Computed values

According to PBE, Mn₂AlB₂ MAB phase has a lattice constant a of 2.893 Å, a lattice constant b of 11.07 Å, a lattice constant c of 2.830 Å, a density of 5.807 g/cm³, a mean distance to the nearest neighbour of 2.007 Å and a shortest distance from Al to its first shell of neighbours of 2.281 Å. As measured, it has a = 2.919, b = 11.06, c = 2.901 Å (orthorhombic Fe2AlB2-type MAB phase, ceramic, XRD Rietveld refinement, on the paper's own axes).

According to PBE+U, Na₂Cr₃SbO₈ in R-3m has a lattice constant a of 6.223 Å and a lattice constant c of 15.31 Å.

At the PBEsol level, a 2D slab of PdTa₂S₅Se (+3% uniaxial strain along the shortest lattice vector) shows a lattice constant a of 3.346 Å, a lattice constant b of 18.06 Å, a mean distance to the nearest neighbour of 2.407 Å, a height between the outermost atoms of 3.571 Å, a shortest distance from Pd to its first shell of neighbours of 2.314 Å and a longest distance from Pd to its first shell of neighbours of 2.438 Å.

According to r2SCAN, Ru₃Pt in Pmm2 has a lattice constant a of 2.734 Å, a lattice constant b of 4.328 Å, a lattice constant c of 4.726 Å, a density of 14.80 g/cm³ and a mean distance to the nearest neighbour of 2.666 Å.